As measured, unstrained CuAlO2 (delafossite, 2H, P63/mmc) has a = 2.863, c = 11.314 Å. As measured, unstrained CuAlO2 (rhombohedral, R-3m) has a density of 5.104 g/cm³ (X-ray). Calculations on 2H-CuAlO2 (P63/mmc) (+2% biaxial strain in the (0001) plane) with GGA-PBEsol yield a lattice parameter a of 2.906 Å, a lattice parameter c of 11.21 Å, a density of 4.962 g/cc, a mean distance to the closest neighbouring atom of 1.871 Å, a minimum first-shell distance around Cu of 1.852 Å and a distance from Cu to its farthest first-shell neighbor of 1.852 Å.

With GGA-PBEsol, we obtain for ordered In$_{0.5}$Al$_{0.5}$Sb (P3m1, No. 156) (fixed GaAlSb$_2$ cell) a calculated lowest direct band-gap energy E$_{dir}$ of 0.701 eV.

Calculations on Al$_4$N$_3$P (Pm, No. 6) (+0.5% (001) biaxial strain) with PET-MAD-S 1.6 (machine-learned potential) yield a volume of 12.6 Å^3/atom.

With GGA-PBEsol, we obtain for AuLuSn (P6$_3$mc, No. 186) a DOS at the Fermi level of 0.135 states/eV per atom.

Calculations on AgGaLu$_2$ (P4/mmm, No. 123) (at p = 6 GPa) with r²SCAN yield a near-Fermi-level density of states (DOS, window half-width ≈ 0.2 eV) of 0.451 states/eV per atom.

Experimentally, MgGeN2 (Pna21) has a density of 4.41 g/cm³ (X-ray density, X-ray powder diffraction). Calculations on magnesium germanium nitride (P3m1, No. 156) with GGA-PBE yield a density of 4.213 g/cc, a mean distance to the closest neighbouring atom of 1.892 Å, a lattice parameter a of 3.243 Å, a lattice parameter c of 5.406 Å and a first-shell ⟨d⟩ at the Ge site of 1.772 Å.

With PET-OMat-S (machine-learned potential), we obtain for AgW (R$\bar{3}$m, No. 166) a volume of 16.7 Å^3/atom.

Calculations on B2 RuAl (Pm-3m) (at 6 GPa) with LDA (remark: without LO-TO splitting) yield a top zone-centre optical mode of 341 cm-1.

Calculations on Cd$_2$Mg$_6$S$_5$Se$_3$ (P3m1, No. 156) with HSE06@PBE yield a calculated lowest direct band-gap energy E$_{dir}$ of 2.279 eV.

When As2CdEu2 (Cmc21) is measured, the volume is 28.06 Å³/atom (150 K, diffraction). Calculations on As$_2$CdEu$_2$ (Cmc2$_1$, No. 36) with PBE+U yield a volume of 28.7 Å^3/atom.

Measurements on MoP (WC-type hexagonal, P-6m2) find a bulk modulus of 213 GPa (powder, 300 K, high-pressure synchrotron XRD). With GGA-PBEsol, we obtain for molybdenum phosphide (I4$_1$md, No. 109) an incompressibility of 239 GPa.

Calculations on AlSn$_3$V$_{12}$ (Pmmm, No. 47) (+2.25% (100) biaxial strain) with GGA-PBE yield a near-Fermi-level density of states (DOS, window half-width ≈ 0.4 eV) of 1.247 states/eV per atom, an E$_{strain}$ of 7.618 meV per atom and a mean biaxial stress (tension positive) of 4.446 GPa.

With PBE+D3(BJ), we obtain for MoS$_2$Se$_2$W (P$\bar{6}$m2, No. 187) (ε$_{biax}$ = -4.5% in the (0001) plane, all other strains zero) a softest optical mode frequency at q = 0 (negative if unstable) of 36.94 cm-1, an average high-frequency dielectric constant of 13.95 and a n$_∞$ (orientational average) of 3.735.

Experiment gives MnB2 (P6/mmm) at ambient pressure an ordered moment of 2.6 μB (powder, for Mn, neutron diffraction). Calculations on manganese diboride (P6/mmm, No. 191) (at p = 15 GPa) with LDA yield a near-Fermi-level density of states (DOS, window half-width ≈ 0.4 eV) of 0.331 states/eV per atom and a maximum local spin moment of 1.809 μ_B.

Measurements on NaSb (P21/c) find a density of 4.03 g/cm³ (X-ray). With GGA-PBE, we obtain for NaSb (F$\bar{4}$3m, No. 216) a density of 2.816 g/cc, a mean distance to the closest neighbouring atom of 3.026 Å, a lattice parameter a of 6.989 Å and a shortest Na–X distance (X any atom) of 3.026 Å.

With WC, we obtain for Ni2Ag3Cu2Ga (Pmmm) a DOS at the Fermi level of 0.311 states/eV per atom.

With r²SCAN, we obtain for In$_8$S$_6$SeTe (Cm, No. 8) (-1% (010) biaxial strain) a hole effective mass (harmonic mean over directions) of 0.820 m0.

Calculations on Ge$_8$SSe$_4$Te$_3$ (Pm, No. 6) with r²SCAN yield a hole effective mass (harmonic mean over directions) of 0.261 m0.

In experiments on InP0.4As0.6 (alloy, F-43m), the band gap is 0.79 eV (film, 77 K, photoluminescence). Calculations on ordered InP$_{0.4}$As$_{0.6}$ (R3m, No. 160) with HSE06 yield a calculated bandgap of 0.49 eV.

With GGA-PBE, we obtain for YNi2Si2 (I4/mmm) a near-Fermi-level density of states (DOS, window half-width ≈ 0.2 eV) of 0.606 states/eV per atom.

With PET-OMat-S+D3(BJ) (machine-learned potential), we obtain for Al4Se3S (Cm) (remark: without LO-TO splitting) a top zone-centre optical mode of 464 cm-1.

Calculations on ordered Al$_{0.75}$Ga$_{0.25}$Sb (P$\bar{4}$3m, No. 215) (+2% (001) biaxial strain) with mBJ yield a calculated lowest direct band-gap energy E$_{dir}$ of 1.100 eV.

With PBE+D3(BJ), we obtain for ordered Hf$_{0.5}$Ti$_{0.5}$S$_2$ (P$\bar{3}$m1, No. 164) (-1% (0001) biaxial strain) (remark: doubtful: the gap is so narrow that the bands may be crossed or inverted) a calculated lowest direct band-gap energy E$_{dir}$ of 0.410 eV.

When unstrained Ta2O5 (Amm2) is measured, the band gap is 4.0 eV (powder, diffuse reflectance). With HSE06@PBE, we obtain for tantalum pentoxide (Cmmm, No. 65) (uniaxial [010] strain of -2%) a calculated bandgap of 3.87 eV.

With GGA-PBEsol, we obtain for ordered Ti$_{0.5}$Hf$_{0.5}$ (Pmm2, No. 25) (uniaxial [100] strain of +2%) a distance from Hf to its farthest first-shell neighbor of 3.207 Å and a mean transverse normal strain of -0.415 %.

When unstrained Zn2V2O7 (C2/m) is measured, the volume is 12.71 Å³/atom (diffraction). Calculations on beta-zinc pyrovanadate (C2/m, No. 12) (uniaxial [100] strain of -1.2%) with r²SCAN yield a volume of 12.1 Å^3/atom.

Experimentally, unstrained LaAs (Fm-3m) has a volume of 29.09 Å³/atom (diffraction). With r²SCAN, we obtain for rock-salt lanthanum arsenide (Fm$\bar{3}$m, No. 225) (-3% (001) biaxial strain) a volume of 28.3 Å^3/atom.

As measured, Nb2O5 (C2/c) has a volume of 11.91 Å³/atom (diffraction). With PET-MAD-S 1.6 (machine-learned potential), we obtain for niobium pentoxide (Cmmm, No. 65) a volume of 13.8 Å^3/atom.

Measurements on GaTe0.5Se0.5 (alloy, monoclinic, C2/m) find a band gap of 1.8 eV (nanostructure, photoluminescence). Calculations on Ga2TeSe (P63mc) with vdW-DF-C09 yield a calculated lowest direct band-gap energy E$_{dir}$ of 0.350 eV.

Calculations on Li2O (Pn-3m) with rSCAN yield a calculated lowest direct band-gap energy E$_{dir}$ of 3.720 eV.

Calculations on O$_2$SnZn (P4/nmm, No. 129) with rev-vdW-DF2 yield a lattice parameter a of 3.942 Å, a lattice parameter c of 8.796 Å, a density of 5.250 g/cc and a mean distance to the closest neighbouring atom of 2.141 Å.

With PW91+U, we obtain for a sheet of Cu2WS4 (+4% uniaxial strain in its plane, at right angles to a shortest lattice vector, other dimensions held) a hole effective mass (harmonic mean over directions) of 0.625 m0, an E$_{strain}$ of 9.268 meV per atom and a uniaxial stress (tension positive) of 1.696 N/m.